formula  symmetry  functional  computed smallest direct gap [eV]  measured
diamond (carbon)  -  PBE+D4  5.620  smallest direct gap 7.4 eV (diamond, 300 K)
K2SbNbO6  No. 123  DFT (LDA)  1.076  -
2H-tin disulfide  -  GW (G₀W₀@LDA)  2.575  smallest direct gap 2.88 eV (optical measurement)
Ba2ZrTiO6  P4mm  HSEsol  3.966  -